elemental silicon-III
functional: EDIP (force field)
shear modulus (Hill average): 14.02 GPa
Young's modulus (Hill average): 40.50 GPa
energy relative to the diamond structure: 224.4 meV/atom
Poisson's ratio (Hill average): 0.445
Vickers hardness (empirical estimate): 2.117 GPa
longitudinal speed of sound in a polycrystal: 7.502 km/s
experimental value: Si (Fd-3m): shear modulus 68.9 GPa, Young's modulus 163 GPa, Vickers hardness 12 GPa, longitudinal speed of sound 9.2 km/s; Si (amorphous): Poisson's ratio 0.22 (298 K)

Si<sub>2</sub>Sn in I-4m2, tetragonal, under biaxial strain of -0.75% in the (001) plane
functional: PET-OMAD-S (machine-learned potential)
volume: 24 Å³/atom

CaCl2 in Fm-3m, +2.25% shear strain between [110] and [001]
functional: DFT-PBEsol
remark: without LO-TO splitting
highest zone-center phonon frequency: 195 cm-1

CrMnBi2 in Pnnm
functional: SevenNet-l3i5 (machine-learned potential)
remark: without LO-TO splitting
highest zone-center phonon frequency: 176 cm-1

Br<sub>4</sub>Cl<sub>2</sub>Li<sub>2</sub>Sn in I4/mmm, tetragonal
functional: DFT-PBEsol
formation energy: -1.0 eV/atom

HfN<sub>2</sub>Ta in Amm2, orthorhombic, +2% [001] uniaxial strain
functional: PET-OMat-S (machine-learned potential)
volume: 11 Å³/atom

Ga<sub>2</sub>La in P6/mmm, hexagonal
functional: DFT-PBE
density of states within about 0.2 eV of the Fermi level: 0.540 states/eV per atom
mean Fermi velocity: 4.695 10⁵ m/s

Li<sub>4</sub>PbSnZn<sub>2</sub> in R-3m, rhombohedral
functional: SevenNet-l3i5 (machine-learned potential)
volume: 17 Å³/atom

MgSnO2 in I4mm
functional: PBE+D3(BJ)
static dielectric constant: 9

calcium magnesium silicide (CaMgSi) in Pnma, orthorhombic
functional: DFT-PBE
lowest optical phonon at the zone centre (negative if imaginary): 118.9 cm⁻¹

alpha-ditin pyrophosphate, under biaxial strain of -1% in the (001) plane
functional: HSE06@PBE
calculated smallest direct gap: 4.274 eV

NiW<sub>2</sub> in Fm-3m, cubic, in the unit cell of NiCu<sub>2</sub>
functional: AM05
density of states within about 0.2 eV of the Fermi level: 1.027 states/eV per atom
mean Fermi velocity: 4.524 10⁵ m/s
elastic constant C11: 614.1 GPa
elastic constant C12: 489.9 GPa
elastic constant C44: -71.70 GPa
largest spin moment on one atom: 0.000 μB

zirconium orthogermanate (ZrGeO<sub>4</sub>) in I-4m2, tetragonal, under biaxial strain of +1.5% in the (110) plane
functional: DFT (LDA)
strain normal to the (110) plane: -1.766 %

AuLi<sub>2</sub> in R3m, rhombohedral
functional: rev-vdW-DF2
formation energy: -0.2 eV/atom

Bi3SbTe6 in R-3m
functional: MACE-MPA-0+D3(BJ) (machine-learned potential)
lowest optical phonon at the zone centre (negative if imaginary): 41.42 cm⁻¹

hexagonal gallium mononitride
functional: HSE06+D3(BJ)
calculated band gap: 3.0 eV
experimental value: band gap 3.45 eV (hexagonal)

FeInO<sub>3</sub> in R32, rhombohedral
functional: SevenNet-0 (machine-learned potential)
bulk modulus: 165 GPa

CuInSn<sub>2</sub> in Pmma, orthorhombic
functional: SevenNet-l3i5 (machine-learned potential)
remark: without LO-TO splitting
highest zone-center phonon frequency: 180 cm-1

FeMnPb<sub>4</sub> in I422, tetragonal
functional: DFT-PBE
density of states within about 0.2 eV of the Fermi level: 0.731 states/eV per atom
spin polarisation near the Fermi level: -29.55 %
largest spin moment on one atom: 3.133 μB

2H-tungsten(IV) selenide
functional: GW (G0W0@PBE)
remark: doubtful
calculated smallest direct gap: 2.154 eV
experimental value: smallest direct gap 1.78 eV (2H, single crystal, 117 K, A exciton series limit, n = 2 to 5, thickness above 200 nm, exciton absorption series)

Ti in Im-3m
functional: rev-vdW-DF2
volume: 17 Å³/atom
experimental value: volume 17.68 Å³/atom (298 K, diffraction)

MgNa<sub>2</sub>O<sub>4</sub>Pb in I-4m2, tetragonal, pressure: 3 GPa
functional: DFT-PBEsol
volume: 12 Å³/atom

NTeZr<sub>2</sub> in Pmm2, orthorhombic, under biaxial strain of -1.5% in the (100) plane
functional: DFT-PBE
longest distance from Zr to its first shell of neighbours: 2.468 Å
strain normal to the (100) plane: 0.529 %

B1 zirconium(III) nitride
functional: DFT-PBE
density of states within about 0.2 eV of the Fermi level: 0.336 states/eV per atom
mean Fermi velocity: 10.11 10⁵ m/s
shear modulus (Hill average): 155.0 GPa
Young's modulus (Hill average): 386.1 GPa
elastic constant C11: 543.1 GPa
elastic constant C12: 107.2 GPa
experimental value: shear modulus 159 GPa (NaCl type), Young's modulus 510 GPa (fcc), C11 471 GPa (295 K, neutron scattering), C12 88 GPa (rock salt)